DFT results

ceria (cerium(IV) oxide) (Fm$\bar{3}$m, no. 225), uniaxial strain ∥ [001]: -1.5% by SOGGA => mean atomic volume 12.9 Å³ per atom [experiment: unstrained CeO2 (Fm-3m): volume = 13.18 Å³/atom (298 K, diffraction)]
Sr$_{2}$AlTaO$_{6}$ (strontium aluminum tantalate) (P4/mmm, no. 123) by mBJ => calculated VBM–CBM gap 2.28 eV
zirconium iridium silicide ZrIrSi (Pnma, no. 62) by PET-OMAD-S (machine-learned potential) => arithmetic mean of the Voigt and Reuss shear moduli 95.40 GPa, Young's modulus (Voigt–Reuss–Hill average) 245.7 GPa, Poisson's ratio (Voigt–Reuss–Hill average) 0.287, v$_{L}$ (polycrystal) 5.409 km/s, polycrystalline transverse sound velocity 2.955 km/s, Debye temperature from elastic constants 391.1 K
Sc4Se3SCl4 (Fmm2), +1% biaxial strain in the (001) plane by r2SCAN+D3(BJ) => total energy per atom referenced to zero strain 2.013 meV/atom, average in-plane stress (tensile positive) 1.306 GPa
Sc2N (P63mc) by DFT (PBEsol) => bulk resistivity at room temperature 35.1 μΩ-cm
WRu3Cu2 (P4/mmm), on the lattice of WPt3Cu2 by r2SCAN+SOC => calculated VBM–CBM gap 0.00 eV
CaBi$_{2}$S$_{2}$O$_{2}$ (Cm, no. 8) by DFT (PBEsol) (remark: doubtful) => reciprocal of the direction-averaged inverse hole effective mass 1.352 m_e
CuAuSn (I4/mmm) by DFT (PBEsol) => mean atomic volume 17.7 Å³ per atom
Tl$_{2}$PBi (I$\bar{4}$2d, no. 122), lattice fixed to that of In$_{2}$PBi by AM05 => mean density of states in a window of roughly ±0.2 eV centred on E$_{F}$ 0.091 states/eV per atom
L12 Ni$_{3}$Ge by CHGNet 0.3.0 (machine-learned potential) => mean atomic volume 11.4 Å³ per atom
NbTi2Mo5 (I4/mmm) by DFT (r2SCAN) => bulk resistivity at room temperature 11.5 μΩ-cm
ordered In$_{0.5}$Al$_{0.5}$Sb (P$\bar{4}$m2, no. 115), -0.8% equibiaxial strain in (001) by LAK => total energy per atom referenced to zero strain 1.895 meV/atom, average in-plane stress (tensile positive) -0.667 GPa
Sr$_{5}$CaAs$_{4}$P$_{2}$ (Amm2, no. 38) by PET-OMAD-S (machine-learned potential) => incompressibility 44 GPa
NaNCO (R3m), at 7.5 GPa by HSE06@PBE => calculated lowest direct band-gap energy E$_{dir}$ 6.361 eV
Cs$_{5}$CuO$_{2}$Te (P4/mmm, no. 123) by DFT (r2SCAN) => E$_{form}$ -1.20 eV atom⁻¹
MoPt2-type WPt$_{2}$, under 8 GPa by hybrid DFT (HSE06) => mean atomic volume 14.7 Å³ per atom
Ta-V-Al compound TaVAl (Imma, no. 74) by LAK => E$_{form}$ -0.31 eV atom⁻¹
gallium aluminum arsenide Ga$_{2}$AlAs$_{3}$ (I$\bar{4}$m2, no. 119), +1% equibiaxial strain in (001) by DFT (PBEsol) => total energy per atom referenced to zero strain 1.449 meV/atom, average in-plane stress (tensile positive) 1.077 GPa
Zr2Ta3Ir (R-3m) by DFT (PBEsol) => E$_{form}$ -0.38 eV atom⁻¹
In5AlP4Sb2 (P3m1) by DFT (r2SCAN) => lowest zone-center optical phonon frequency (negative if imaginary) 26.30 1/cm
Hf2MoN (Immm) by PBEsol+DMFT => calculated VBM–CBM gap 0.00 eV
Li$_{3}$NbO$_{4}$ (lithium orthoniobate) (I4/mmm, no. 139), under 1.5 GPa by DFT (r2SCAN) => lattice parameter a 4.097 Å, unit cell dimension c 8.372 Å, density ρ 4.200 g cm⁻³, mean nearest-neighbour distance 1.998 Å, minimum first-shell distance around Nb 1.909 Å, maximum first-shell bond length around niobium 2.048 Å
barium hafnium vanadium oxide BaHfV$_{2}$O$_{8}$ (P$\bar{3}$m1, no. 164) by HISS+SOC => lowest zone-center optical phonon frequency (negative if imaginary) 18.72 1/cm
LaScNiCu (Amm2) by PET-OMat-S (machine-learned potential) (remark: without LO-TO splitting) => highest phonon wavenumber at q = 0 (without LO–TO splitting) 193 1/cm